Relaxed structures from a DFT study of Mg on Ge's site in GeSi (F-43m)

They can include metastable forms and reference structures, such as a clean host or a free molecule. Learned potentials proposed many of the starting structures, and made any amorphous part.

A periodic cell (Ge63MgSi64, atomic moments summing to 1 μB), relaxed in r2SCAN:
128
Lattice="-11.0936 0 11.0936 0 11.0936 11.0936 -11.0936 11.0936 0" pbc="T T T"
Ge -5.549 5.547 0.003
Ge -8.32 5.545 2.774
Ge -2.772 5.544 2.772
Ge -5.546 8.318 2.772
Ge -8.305 11.092 2.789
Ge -11.089 13.878 2.789
Si -4.16 4.159 4.159
Si -6.934 6.933 4.16
Si -9.709 9.704 4.161
Si -12.48 12.474 4.159
Ge -2.773 2.769 5.545
Ge -11.09 5.548 5.546
Ge -5.547 5.546 5.547
Ge -0.003 5.546 5.547
Ge -13.868 8.321 5.547
Ge -8.322 8.318 5.548
Ge -2.772 8.318 5.546
Ge -11.091 11.094 5.548
Ge -5.549 11.082 5.546
Ge -8.324 13.865 5.543
Si -6.935 4.159 6.934
Si -9.706 6.931 6.935
Si -4.16 6.933 6.934
Si -12.479 9.707 6.934
Si -6.936 9.701 6.936
Si -15.256 12.479 6.932
Si -9.706 12.481 6.937
Si -12.483 15.252 6.931
Ge -5.549 2.77 8.32
Ge -13.865 5.544 8.322
Ge -8.322 5.545 8.323
Ge -2.774 5.546 8.32
Ge -16.64 8.321 8.32
Ge -11.093 8.318 8.319
Ge -5.548 8.318 8.322
Ge -13.869 11.093 8.318
Ge -8.322 11.09 8.321
Ge -2.792 11.092 8.303
Ge -11.096 13.868 8.32
Ge -5.545 13.864 8.322
Ge -8.321 16.639 8.319
Ge -11.091 19.392 8.302
Si -9.708 4.156 9.708
Si -12.479 6.934 9.708
Si -6.934 6.931 9.707
Si -15.253 9.707 9.709
Si -9.708 9.704 9.708
Si -4.162 9.704 9.71
Si -18.027 12.475 9.708
Si -12.482 12.479 9.706
Si -6.939 12.481 9.705
Si -15.256 15.253 9.705
Si -9.707 15.251 9.707
Si -12.48 18.025 9.709
Ge -11.096 5.541 11.092
Ge -5.548 5.546 11.092
Ge -13.868 8.318 11.094
Ge -8.32 8.318 11.094
Ge -16.638 11.094 11.097
Ge -11.095 11.094 11.093
Ge -5.548 11.096 11.09
Ge -19.398 13.879 11.098
Ge -13.868 13.868 11.091
Ge -8.32 13.867 11.096
Ge -2.791 13.88 11.088
Ge -11.094 16.638 11.094
Ge -13.886 19.393 11.099
Ge -8.302 19.393 11.091
Mg -11.093 22.176 11.089
Si -12.479 4.155 12.479
Si -15.253 6.93 12.481
Si -9.711 6.932 12.476
Si -18.026 9.705 12.479
Si -12.48 9.704 12.479
Si -6.934 9.708 12.477
Si -15.25 12.481 12.481
Si -9.706 12.478 12.481
Si -4.159 12.475 12.48
Si -18.017 15.266 12.479
Si -12.481 15.252 12.481
Si -6.932 15.252 12.483
Si -15.268 18.014 12.483
Si -9.708 18.025 12.48
Si -20.724 12.555 12.556
Si -12.558 20.717 12.556
Ge -8.324 5.545 13.864
Ge -11.094 8.318 13.867
Ge -5.549 8.321 13.866
Ge -13.867 11.09 13.865
Ge -8.319 11.092 13.868
Ge -16.644 13.865 13.864
Ge -11.091 13.867 13.866
Ge -5.545 13.863 13.867
Ge -13.869 16.639 13.867
Ge -11.098 19.395 13.884
Ge -13.882 22.176 13.881
Si -12.483 12.481 15.248
Si -12.48 6.93 15.253
Si -15.252 9.702 15.252
Si -9.711 9.709 15.253
Si -18.015 12.48 15.265
Si -6.933 12.479 15.255
Si -15.254 15.249 15.253
Si -20.804 15.266 15.264
Si -9.705 15.252 15.255
Si -18.029 18.025 15.254
Si -12.484 18.015 15.265
Si -15.267 20.8 15.266
Ge -8.322 8.322 16.639
Ge -11.099 11.096 16.638
Ge -5.548 11.091 16.64
Ge -13.866 13.864 16.642
Ge -8.32 13.863 16.641
Ge -16.641 16.635 16.64
Si -12.479 9.705 18.026
Si -15.268 12.48 18.013
Si -9.708 12.476 18.027
Si -18.029 15.249 18.027
Si -12.481 15.265 18.014
Si -20.799 18.014 18.014
Si -15.254 18.025 18.027
Si -18.016 20.8 18.015
Ge -11.098 13.88 19.397
Ge -19.398 22.179 19.398
Si -12.56 12.558 20.722
Si -20.718 20.711 20.718
Si -15.268 15.267 20.802
Si -18.016 18.015 20.798

A periodic cell (Ge63MgSi64, charge -1, atomic moments summing to 0.5 μB), relaxed in r2SCAN with forces of up to 0.12 eV/Å left:
128
Lattice="-11.0936 0 11.0936 0 11.0936 11.0936 -11.0936 11.0936 0" pbc="T T T"
Mg -0.001 0.001 0.001
Ge -8.322 5.55 2.771
Si -4.156 4.16 4.156
Si -6.932 6.934 4.161
Si -9.705 9.71 4.154
Si -12.48 12.484 4.152
Ge -11.091 5.546 5.548
Ge -5.547 5.543 5.546
Ge -8.323 8.324 5.546
Ge -11.095 11.095 5.54
Ge -5.546 11.093 5.545
Ge -13.866 13.864 5.547
Si -6.938 4.161 6.937
Si -9.706 6.934 6.934
Si -4.162 6.935 6.931
Si -12.48 9.71 6.931
Si -6.932 9.706 6.931
Si -15.259 12.48 6.933
Si -9.706 12.48 6.928
Si -12.482 15.256 6.931
Ge -8.328 5.545 8.327
Ge -2.773 5.55 8.32
Ge -11.095 8.322 8.319
Ge -5.547 8.324 8.322
Ge -13.868 11.095 8.32
Ge -8.318 11.096 8.318
Ge -16.649 13.86 8.325
Ge -11.091 13.869 8.316
Si -9.712 4.151 9.712
Si -12.481 6.934 9.707
Si -6.934 6.933 9.705
Si -15.259 9.71 9.708
Si -9.706 9.71 9.705
Si -4.154 9.71 9.704
Si -18.047 12.469 9.702
Si -12.481 12.485 9.705
Si -6.928 12.48 9.705
Si -15.256 15.252 9.703
Si -9.708 15.258 9.707
Si -12.471 18.035 9.696
Ge -11.094 5.547 11.094
Ge -5.548 5.547 11.091
Ge -13.87 8.322 11.093
Ge -8.32 8.322 11.093
Ge -16.649 11.096 11.094
Ge -11.095 11.097 11.094
Ge -5.541 11.094 11.094
Ge -19.408 13.871 11.107
Ge -13.87 13.868 11.096
Ge -8.317 13.869 11.09
Ge -11.095 16.645 11.094
Ge -13.872 19.403 11.095
Si -12.479 4.155 12.478
Si -15.257 6.932 12.48
Si -9.708 6.934 12.48
Si -18.042 9.702 12.47
Si -12.483 9.708 12.481
Si -6.932 9.709 12.479
Si -15.259 12.48 12.481
Si -9.706 12.485 12.48
Si -4.154 12.484 12.478
Si -18.02 15.261 12.474
Si -12.48 15.255 12.479
Si -6.931 15.256 12.48
Si -15.259 18.019 12.472
Si -9.697 18.035 12.469
Si -20.753 12.546 12.558
Si -12.563 20.74 12.562
Ge -13.862 5.549 13.861
Ge -8.321 5.543 13.866
Ge -16.646 8.326 13.861
Ge -11.094 8.322 13.869
Ge -5.539 8.323 13.863
Ge -19.4 11.106 13.877
Ge -13.87 11.096 13.869
Ge -8.321 11.096 13.867
Ge -22.17 13.893 13.889
Ge -16.646 13.868 13.868
Ge -11.097 13.868 13.869
Ge -5.547 13.865 13.865
Ge -13.865 16.645 13.865
Ge -11.095 19.403 13.87
Ge -13.891 22.177 13.889
Si -18.026 18.03 15.248
Si -12.481 6.932 15.256
Si -15.255 9.703 15.254
Si -9.708 9.709 15.257
Si -18.017 12.472 15.263
Si -12.482 12.48 15.258
Si -6.933 12.48 15.258
Si -20.809 15.273 15.271
Si -15.252 15.253 15.25
Si -9.704 15.252 15.255
Si -12.471 18.019 15.258
Si -15.272 20.811 15.271
Ge -13.861 8.326 16.644
Ge -11.094 11.096 16.647
Ge -19.412 13.868 16.632
Ge -13.868 13.868 16.645
Ge -8.326 13.861 16.648
Ge -22.183 16.645 16.644
Ge -16.637 16.642 16.637
Ge -19.412 19.411 16.64
Ge -13.864 19.416 16.63
Ge -16.646 22.183 16.644
Si -12.471 9.703 18.04
Si -15.264 12.473 18.015
Si -9.704 12.47 18.045
Si -18.026 15.251 18.025
Si -12.475 15.262 18.019
Si -20.805 18.016 18.016
Si -15.249 18.031 18.025
Si -18.018 20.805 18.017
Ge -13.877 11.106 19.398
Ge -16.633 13.869 19.411
Ge -11.108 13.872 19.408
Ge -19.41 16.64 19.41
Ge -13.867 16.638 19.413
Ge -22.15 19.398 19.397
Ge -16.641 19.412 19.411
Ge -19.404 22.145 19.401
Si -12.56 12.546 20.753
Si -15.272 15.273 20.808
Si -18.017 18.016 20.804
Si -20.771 20.759 20.769
Ge -19.399 19.399 22.147
Ge -13.89 13.894 22.169
Ge -16.645 16.645 22.183

A periodic cell (Ge26MgSi27, charge +2), relaxed in HSE06 with forces of up to 0.13 eV/Å left:
54
Lattice="-8.3202 0 8.3202 0 8.3202 8.3202 -8.3202 8.3202 0" pbc="T T T"
Ge -5.518 5.525 0.042
Ge -2.81 0.066 2.784
Ge -0.039 2.781 2.764
Ge -8.281 5.523 2.805
Ge -2.783 5.531 2.766
Ge -5.523 8.31 2.798
Si -4.173 4.161 4.149
Si -6.931 6.946 4.179
Si -9.703 9.709 4.18
Ge -5.539 0.067 5.51
Ge -2.79 2.777 5.531
Ge -5.556 5.531 5.538
Ge -0.066 5.539 5.504
Ge -5.562 11.092 5.545
Ge -11.086 5.555 5.554
Ge -8.325 8.318 5.551
Si -6.961 4.166 6.916
Si -9.707 6.942 6.935
Si -4.199 6.956 6.904
Si -12.463 9.708 6.937
Si -6.947 9.711 6.927
Si -9.714 12.455 6.926
Ge -5.562 2.78 8.276
Ge -8.333 5.543 8.309
Ge -2.814 5.543 8.251
Ge -11.092 8.318 8.316
Ge -5.571 8.319 8.306
Ge -8.33 11.088 8.312
Ge -2.776 11.086 8.315
Mg -8.307 16.557 8.329
Si -9.721 4.166 9.685
Si -12.462 6.946 9.711
Si -6.961 6.944 9.681
Si -9.716 9.712 9.693
Si -4.195 9.714 9.675
Si -12.506 12.464 9.723
Si -6.945 12.456 9.696
Si -15.137 9.78 9.83
Si -9.916 15.031 9.914
Ge -5.58 5.562 11.062
Ge -8.337 8.32 11.071
Ge -11.097 11.093 11.08
Ge -5.553 11.092 11.089
Si -9.737 6.955 12.444
Si -6.969 9.717 12.446
Si -12.482 9.719 12.479
Si -15.241 12.465 12.459
Si -9.732 12.461 12.489
Si -12.491 15.205 12.472
Ge -11.115 8.329 13.847
Ge -8.335 11.089 13.863
Si -15.05 15.03 15.042
Si -9.775 9.725 15.182
Si -12.467 12.458 15.227

A periodic cell (Ge26MgSi27, charge +1, net moment 1 μB), relaxed in HSE06 with forces of up to 0.14 eV/Å left:
54
Lattice="-8.3202 0 8.3202 0 8.3202 8.3202 -8.3202 8.3202 0" pbc="T T T"
Ge -5.503 5.527 0.034
Ge -2.788 0.066 2.782
Ge -5.542 2.783 2.778
Ge -8.289 5.526 2.819
Si -4.162 4.179 4.158
Si -6.923 6.958 4.172
Si -9.692 9.723 4.176
Ge -5.539 0.067 5.531
Ge -2.78 2.787 5.54
Ge -0.035 5.539 5.507
Ge -5.548 5.553 5.548
Ge -11.079 5.562 5.562
Ge -8.316 8.329 5.554
Si -6.945 4.17 6.924
Si -9.698 6.951 6.943
Si -4.171 6.965 6.915
Si -12.465 9.723 6.947
Si -6.934 9.721 6.934
Si -9.706 12.473 6.933
Ge -11.08 2.775 8.305
Ge -5.557 2.786 8.308
Ge -2.811 5.54 8.282
Ge -8.322 5.551 8.319
Ge -11.087 8.329 8.324
Ge -5.554 8.329 8.315
Ge -8.321 11.101 8.32
Mg -8.305 16.525 8.336
Si -9.713 4.17 9.698
Si -12.468 6.958 9.719
Si -6.947 6.953 9.693
Si -9.707 9.721 9.705
Si -4.174 9.729 9.683
Si -12.501 12.466 9.718
Si -6.934 12.472 9.707
Si -15.19 9.747 9.775
Si -9.871 15.061 9.886
Ge -8.327 2.788 11.085
Ge -11.091 5.553 11.093
Ge -5.566 5.566 11.075
Ge -13.847 8.346 11.114
Ge -8.326 8.329 11.086
Ge -11.093 11.104 11.094
Si -9.724 6.965 12.47
Si -12.475 9.715 12.485
Si -6.957 9.73 12.466
Si -15.244 12.467 12.462
Si -9.713 12.465 12.503
Si -12.481 15.225 12.48
Ge -11.097 8.362 13.864
Ge -13.866 11.104 13.868
Ge -8.34 11.097 13.878
Si -15.076 15.061 15.088
Si -9.722 9.71 15.233
Si -12.455 12.464 15.247

A periodic cell (Ge26MgSi27, net moment 2 μB), relaxed in HSE06:
54
Lattice="-8.3202 0 8.3202 0 8.3202 8.3202 -8.3202 8.3202 0" pbc="T T T"
Ge -5.51 5.526 0.022
Ge -2.796 0.034 2.793
Ge -5.544 2.781 2.776
Ge -8.3 5.525 2.811
Si -4.162 4.181 4.158
Si -6.925 6.958 4.164
Si -9.699 9.723 4.167
Ge -5.529 0.035 5.524
Ge -2.778 2.784 5.542
Ge -0.024 5.535 5.514
Ge -5.551 5.553 5.549
Ge -11.087 5.55 5.553
Ge -8.32 8.326 5.551
Si -6.941 4.165 6.926
Si -9.703 6.944 6.937
Si -4.164 6.962 6.918
Si -12.473 9.723 6.941
Si -6.933 9.721 6.933
Si -9.707 12.484 6.933
Ge -5.554 2.778 8.318
Ge -8.321 5.546 8.319
Ge -2.805 5.535 8.294
Ge -11.089 8.326 8.32
Ge -5.551 8.325 8.319
Ge -8.32 11.098 8.32
Mg -8.311 16.533 8.331
Si -9.712 4.165 9.701
Si -6.94 6.946 9.7
Si -12.475 6.958 9.716
Si -9.708 9.721 9.707
Si -4.165 9.726 9.693
Si -12.494 12.475 9.708
Si -6.934 12.485 9.707
Si -15.197 9.745 9.766
Si -9.84 15.111 9.851
Ge -8.319 2.779 11.089
Ge -11.089 5.553 11.09
Ge -5.556 5.553 11.085
Ge -13.849 8.347 11.112
Ge -8.321 8.325 11.089
Ge -11.093 11.102 11.095
Si -9.721 6.963 12.476
Si -12.476 9.719 12.485
Si -6.948 9.728 12.474
Si -15.253 12.476 12.468
Si -9.703 12.473 12.498
Si -12.481 15.247 12.481
Ge -11.099 8.359 13.862
Ge -13.865 11.102 13.868
Ge -8.34 11.091 13.874
Si -15.11 15.112 15.12
Si -9.728 9.72 15.229
Si -12.461 12.472 15.257
Ge -11.084 11.09 16.623

A periodic cell (Ge26MgSi27), relaxed in HSE06:
54
Lattice="-8.3202 0 8.3202 0 8.3202 8.3202 -8.3202 8.3202 0" pbc="T T T"
Ge -5.506 5.527 0.026
Ge -2.768 0.056 2.767
Ge -5.542 2.777 2.777
Ge -8.296 5.526 2.817
Si -4.16 4.178 4.16
Si -6.916 6.964 4.158
Si -9.684 9.73 4.165
Ge -2.778 2.779 5.543
Ge -5.549 5.556 5.549
Ge -8.316 8.325 5.55
Ge -5.554 0.056 5.551
Ge -11.085 5.561 5.556
Si -6.933 4.159 6.932
Si -9.699 6.947 6.942
Si -4.158 6.965 6.915
Si -6.931 9.723 6.931
Si -9.708 12.48 6.931
Si -12.476 9.729 6.956
Ge -8.32 5.542 8.32
Ge -2.815 5.527 8.295
Ge -11.091 8.325 8.325
Ge -5.55 8.326 8.315
Ge -13.879 11.099 8.345
Ge -8.32 11.1 8.32
Mg -8.314 16.539 8.325
Si -9.707 4.159 9.709
Si -6.942 6.948 9.697
Si -12.483 6.964 9.725
Si -15.246 9.71 9.719
Si -9.71 9.723 9.709
Si -4.164 9.73 9.682
Si -12.504 12.47 9.708
Si -6.932 12.479 9.709
Si -9.844 15.069 9.846
Ge -11.091 5.556 11.091
Ge -5.554 5.566 11.085
Ge -8.325 8.326 11.09
Ge -13.862 8.377 11.099
Ge -16.613 11.101 11.083
Ge -11.095 11.109 11.099
Si -9.724 6.965 12.482
Si -12.478 9.711 12.482
Si -6.958 9.731 12.475
Si -15.253 12.47 12.457
Si -9.701 12.471 12.504
Si -12.479 15.253 12.482
Ge -8.342 5.526 13.822
Ge -11.095 8.377 13.864
Ge -13.861 11.109 13.865
Ge -8.347 11.097 13.882
Si -15.117 15.07 15.114
Si -9.709 9.707 15.247
Si -12.455 12.47 15.259
Ge -11.077 11.095 16.616

A periodic cell (Ge26MgSi27, charge -1, net moment 1 μB), relaxed in HSE06:
54
Lattice="-8.3202 0 8.3202 0 8.3202 8.3202 -8.3202 8.3202 0" pbc="T T T"
Ge -2.778 0.024 2.771
Ge -5.549 2.786 2.773
Ge -8.322 5.529 2.803
Si -6.93 6.965 4.142
Si -4.162 4.189 4.156
Si -9.698 9.733 4.15
Ge -5.55 0.021 5.543
Ge -2.78 2.782 5.54
Ge -11.091 5.553 5.55
Ge -5.554 5.571 5.543
Ge -8.322 8.331 5.541
Si -6.931 4.168 6.925
Si -9.705 6.949 6.934
Si -4.15 6.962 6.919
Si -12.49 9.731 6.942
Si -6.931 9.725 6.927
Si -9.711 12.493 6.928
Ge -5.559 2.782 8.342
Ge -13.838 5.53 8.317
Ge -8.321 5.548 8.318
Ge -2.811 5.525 8.313
Ge -11.098 8.33 8.318
Ge -5.544 8.329 8.316
Ge -8.323 11.103 8.317
Mg -8.325 16.538 8.325
Si -9.714 4.169 9.708
Si -12.498 6.965 9.711
Si -6.938 6.95 9.701
Si -15.26 9.732 9.703
Si -9.712 9.724 9.708
Si -4.158 9.735 9.693
Si -12.501 12.473 9.696
Si -6.936 12.496 9.703
Si -9.81 15.126 9.8
Ge -8.296 2.784 11.082
Ge -11.095 5.572 11.087
Ge -5.553 5.553 11.086
Ge -8.322 8.329 11.095
Ge -13.876 8.381 11.085
Ge -11.101 11.106 11.1
Si -9.718 6.963 12.491
Si -12.48 9.702 12.479
Si -6.946 9.733 12.484
Si -15.264 12.476 12.46
Si -9.698 12.477 12.497
Si -12.482 15.263 12.478
Ge -8.322 5.527 13.83
Ge -11.088 8.38 13.872
Ge -13.859 11.106 13.858
Ge -8.349 11.101 13.875
Si -15.167 15.134 15.158
Si -9.704 9.729 15.255
Si -12.463 12.476 15.263
Ge -11.085 11.101 16.612

A periodic cell (Ge26MgSi27, charge -2), relaxed in HSE06:
54
Lattice="-8.3202 0 8.3202 0 8.3202 8.3202 -8.3202 8.3202 0" pbc="T T T"
Si -6.939 6.948 4.132
Si -9.712 9.72 4.147
Si -4.161 4.183 4.158
Ge -5.553 5.569 5.546
Ge -8.324 8.321 5.538
Ge -2.768 2.786 5.551
Si -6.927 4.155 6.926
Si -9.708 6.936 6.932
Si -4.138 6.944 6.935
Si -12.491 9.72 6.928
Si -6.932 9.712 6.932
Si -9.703 12.511 6.937
Ge -8.318 5.537 8.32
Ge -11.101 8.321 8.316
Ge -5.538 8.32 8.324
Ge -13.867 11.09 8.346
Ge -8.32 11.101 8.319
Mg -8.313 16.554 8.337
Ge -11.106 13.854 8.353
Si -9.712 4.155 9.713
Si -12.506 6.947 9.701
Si -6.93 6.935 9.71
Si -15.251 9.741 9.708
Si -9.706 9.712 9.708
Si -4.15 9.721 9.713
Si -12.489 12.47 9.688
Si -6.94 12.515 9.7
Si -9.777 15.218 9.766
Ge -11.091 5.569 11.088
Ge -8.315 8.32 11.102
Ge -13.877 8.368 11.082
Ge -16.613 11.09 11.093
Ge -11.098 11.091 11.103
Ge -5.556 11.108 11.086
Ge -13.863 13.853 11.098
Ge -8.358 13.86 11.1
Ge -11.113 16.618 11.113
Si -9.703 6.944 12.504
Si -12.476 9.684 12.484
Si -6.928 9.72 12.492
Si -15.272 12.472 12.472
Si -9.683 12.47 12.492
Si -12.48 15.269 12.484
Ge -11.078 8.364 13.882
Ge -13.857 11.092 13.861
Ge -8.348 11.085 13.873
Ge -16.605 13.857 13.858
Ge -11.094 13.852 13.866
Ge -13.851 16.618 13.852
Si -15.196 15.221 15.194
Si -9.698 9.725 15.262
Si -12.466 12.469 15.276
Ge -11.087 11.085 16.614
Ge -13.857 13.858 16.603

A periodic cell (Ge26MgSi27, charge +2), relaxed in DD-RSH-CAM:
54
Lattice="-8.3202 0 8.3202 0 8.3202 8.3202 -8.3202 8.3202 0" pbc="T T T"
Ge -5.52 5.527 0.042
Ge -2.809 0.065 2.783
Ge -0.039 2.779 2.76
Ge -8.281 5.526 2.803
Ge -2.783 5.531 2.766
Ge -5.525 8.311 2.796
Si -4.173 4.159 4.149
Si -6.931 6.946 4.179
Si -9.703 9.708 4.179
Ge -5.541 0.066 5.511
Ge -2.789 2.777 5.532
Ge -5.556 5.531 5.538
Ge -0.066 5.542 5.505
Ge -5.562 11.094 5.544
Ge -11.087 5.554 5.553
Ge -8.325 8.318 5.551
Si -6.962 4.166 6.916
Si -9.707 6.942 6.935
Si -4.198 6.956 6.903
Si -12.464 9.707 6.937
Si -6.947 9.712 6.927
Si -9.714 12.458 6.926
Ge -5.566 2.777 8.275
Ge -8.333 5.544 8.309
Ge -2.813 5.545 8.251
Ge -11.092 8.318 8.316
Ge -5.571 8.319 8.306
Ge -8.33 11.09 8.312
Ge -2.772 11.083 8.315
Mg -8.304 16.547 8.332
Si -9.721 4.165 9.684
Si -12.463 6.946 9.711
Si -6.961 6.944 9.682
Si -9.716 9.713 9.694
Si -4.194 9.714 9.675
Si -12.508 12.464 9.718
Si -6.945 12.458 9.696
Si -15.145 9.773 9.822
Si -9.908 15.041 9.904
Ge -5.58 5.561 11.063
Ge -8.338 8.32 11.071
Ge -11.098 11.095 11.08
Ge -5.553 11.093 11.088
Si -9.738 6.955 12.445
Si -6.969 9.717 12.447
Si -12.481 9.718 12.48
Si -15.245 12.465 12.458
Si -9.728 12.461 12.49
Si -12.491 15.209 12.471
Ge -11.112 8.331 13.851
Ge -8.336 11.085 13.866
Si -15.06 15.04 15.05
Si -9.764 9.715 15.192
Si -12.466 12.457 15.231

A periodic cell (Ge26MgSi27, charge +1, net moment 1 μB), relaxed in DD-RSH-CAM:
54
Lattice="-8.3202 0 8.3202 0 8.3202 8.3202 -8.3202 8.3202 0" pbc="T T T"
Ge -5.505 5.53 0.033
Ge -2.787 0.067 2.781
Ge -5.542 2.783 2.778
Ge -8.29 5.529 2.817
Si -4.162 4.177 4.158
Si -6.922 6.959 4.17
Si -9.692 9.724 4.175
Ge -5.54 0.068 5.532
Ge -2.779 2.787 5.54
Ge -0.035 5.541 5.508
Ge -5.548 5.554 5.547
Ge -11.08 5.562 5.561
Ge -8.316 8.329 5.554
Si -6.944 4.17 6.924
Si -9.698 6.951 6.942
Si -4.17 6.966 6.914
Si -12.465 9.723 6.948
Si -6.934 9.722 6.933
Si -9.706 12.475 6.933
Ge -11.076 2.772 8.304
Ge -5.561 2.784 8.309
Ge -2.81 5.542 8.282
Ge -8.322 5.551 8.319
Ge -11.087 8.329 8.325
Ge -5.554 8.329 8.314
Ge -8.32 11.102 8.32
Mg -8.303 16.511 8.338
Si -9.713 4.169 9.698
Si -12.47 6.959 9.72
Si -6.947 6.952 9.694
Si -9.708 9.722 9.706
Si -4.173 9.729 9.683
Si -12.503 12.466 9.714
Si -6.934 12.474 9.707
Si -15.201 9.739 9.763
Si -9.867 15.068 9.88
Ge -8.326 2.785 11.082
Ge -11.092 5.554 11.093
Ge -5.565 5.566 11.076
Ge -13.851 8.35 11.11
Ge -8.326 8.329 11.087
Ge -11.094 11.106 11.095
Si -9.725 6.966 12.471
Si -12.474 9.713 12.486
Si -6.958 9.73 12.466
Si -15.247 12.468 12.46
Si -9.71 12.465 12.504
Si -12.481 15.23 12.48
Ge -11.092 8.366 13.869
Ge -13.865 11.106 13.867
Ge -8.341 11.093 13.882
Si -15.082 15.068 15.092
Si -9.711 9.701 15.245
Si -12.454 12.463 15.25

A periodic cell (Ge26MgSi27, net moment 2 μB), relaxed in DD-RSH-CAM:
54
Lattice="-8.3202 0 8.3202 0 8.3202 8.3202 -8.3202 8.3202 0" pbc="T T T"
Ge -5.511 5.528 0.021
Ge -2.794 0.035 2.791
Ge -5.544 2.781 2.775
Ge -8.3 5.528 2.809
Si -4.162 4.181 4.158
Si -6.925 6.959 4.163
Si -9.699 9.723 4.167
Ge -5.531 0.035 5.525
Ge -2.777 2.784 5.542
Ge -0.024 5.538 5.515
Ge -5.551 5.554 5.549
Ge -11.087 5.55 5.553
Ge -8.32 8.325 5.551
Si -6.941 4.165 6.925
Si -9.703 6.944 6.937
Si -4.163 6.963 6.918
Si -12.473 9.723 6.941
Si -6.933 9.721 6.932
Si -9.706 12.485 6.934
Ge -5.558 2.775 8.317
Ge -8.321 5.545 8.319
Ge -2.805 5.537 8.294
Ge -11.09 8.325 8.321
Ge -5.551 8.325 8.319
Ge -8.32 11.098 8.32
Mg -8.309 16.523 8.334
Si -9.712 4.165 9.701
Si -6.94 6.945 9.7
Si -12.477 6.958 9.716
Si -9.708 9.722 9.707
Si -4.165 9.727 9.692
Si -12.496 12.474 9.705
Si -6.934 12.486 9.706
Si -15.206 9.74 9.758
Si -9.835 15.117 9.846
Ge -8.319 2.777 11.085
Ge -11.09 5.554 11.091
Ge -5.555 5.553 11.085
Ge -13.852 8.35 11.109
Ge -8.321 8.325 11.089
Ge -11.093 11.103 11.095
Si -9.721 6.963 12.477
Si -12.475 9.717 12.485
Si -6.948 9.728 12.474
Si -15.256 12.476 12.467
Si -9.701 12.473 12.499
Si -12.481 15.25 12.481
Ge -11.094 8.361 13.866
Ge -13.865 11.103 13.867
Ge -8.341 11.087 13.878
Si -15.116 15.118 15.126
Si -9.717 9.712 15.239
Si -12.46 12.471 15.259
Ge -11.08 11.086 16.622

A periodic cell (Ge26MgSi27), relaxed in DD-RSH-CAM:
54
Lattice="-8.3202 0 8.3202 0 8.3202 8.3202 -8.3202 8.3202 0" pbc="T T T"
Ge -5.505 5.528 0.022
Ge -2.762 0.061 2.761
Ge -5.543 2.779 2.777
Ge -8.3 5.527 2.818
Si -4.161 4.178 4.159
Si -6.917 6.965 4.154
Si -9.683 9.731 4.163
Ge -2.778 2.781 5.543
Ge -5.548 5.561 5.548
Ge -8.315 8.327 5.549
Ge -5.56 0.061 5.557
Ge -11.084 5.564 5.557
Si -6.931 4.16 6.931
Si -9.699 6.948 6.942
Si -4.155 6.966 6.916
Si -6.93 9.724 6.929
Si -9.709 12.48 6.931
Si -12.477 9.73 6.957
Ge -8.32 5.543 8.32
Ge -2.818 5.527 8.299
Ge -11.092 8.327 8.326
Ge -5.55 8.328 8.314
Ge -13.883 11.099 8.347
Ge -8.321 11.103 8.32
Mg -8.312 16.509 8.329
Si -9.708 4.16 9.71
Si -6.943 6.949 9.697
Si -12.486 6.966 9.725
Si -15.267 9.7 9.698
Si -9.711 9.724 9.71
Si -4.164 9.731 9.681
Si -12.508 12.466 9.706
Si -6.932 12.48 9.709
Si -9.84 15.069 9.84
Ge -11.092 5.561 11.092
Ge -5.555 5.569 11.084
Ge -8.326 8.328 11.091
Ge -13.87 8.386 11.091
Ge -16.61 11.101 11.079
Ge -11.098 11.112 11.102
Si -9.723 6.965 12.485
Si -12.477 9.703 12.483
Si -6.959 9.732 12.476
Si -15.254 12.466 12.454
Si -9.7 12.467 12.508
Si -12.478 15.253 12.482
Ge -8.338 5.526 13.82
Ge -11.086 8.385 13.873
Ge -13.857 11.112 13.863
Ge -8.349 11.095 13.888
Si -15.124 15.07 15.12
Si -9.687 9.694 15.269
Si -12.451 12.466 15.261
Ge -11.072 11.094 16.614

A periodic cell (Ge26MgSi27, charge -1, net moment 1 μB), relaxed in DD-RSH-CAM:
54
Lattice="-8.3202 0 8.3202 0 8.3202 8.3202 -8.3202 8.3202 0" pbc="T T T"
Ge -2.781 0.029 2.775
Ge -5.548 2.785 2.77
Ge -8.326 5.537 2.799
Si -6.926 6.966 4.137
Si -9.696 9.732 4.15
Si -4.162 4.187 4.156
Ge -5.55 0.026 5.541
Ge -2.778 2.784 5.54
Ge -11.093 5.556 5.546
Ge -5.553 5.574 5.545
Ge -8.32 8.33 5.54
Si -6.93 4.165 6.925
Si -9.704 6.948 6.936
Si -4.145 6.965 6.92
Si -12.489 9.73 6.942
Si -6.928 9.724 6.925
Si -9.709 12.491 6.929
Ge -13.843 5.538 8.315
Ge -8.322 5.545 8.319
Ge -2.807 5.528 8.314
Ge -11.1 8.33 8.32
Ge -5.545 8.329 8.316
Ge -13.884 11.095 8.345
Ge -8.321 11.101 8.317
Mg -8.332 16.509 8.323
Si -9.714 4.163 9.71
Si -6.936 6.945 9.703
Si -12.501 6.964 9.714
Si -15.28 9.716 9.682
Si -9.712 9.723 9.71
Si -4.156 9.735 9.688
Si -12.502 12.469 9.691
Si -6.936 12.498 9.703
Si -9.813 15.139 9.8
Ge -11.092 5.574 11.087
Ge -5.547 5.553 11.091
Ge -8.322 8.329 11.096
Ge -13.885 8.392 11.073
Ge -16.612 11.099 11.078
Ge -11.103 11.107 11.102
Si -9.717 6.963 12.495
Si -12.48 9.694 12.479
Si -6.949 9.735 12.483
Si -15.268 12.474 12.459
Si -9.693 12.474 12.498
Si -12.483 15.274 12.479
Ge -8.32 5.533 13.836
Ge -11.08 8.388 13.879
Ge -13.856 11.109 13.854
Ge -8.352 11.099 13.88
Si -15.169 15.148 15.16
Si -9.687 9.716 15.273
Si -12.464 12.478 15.266
Ge -11.082 11.101 16.605
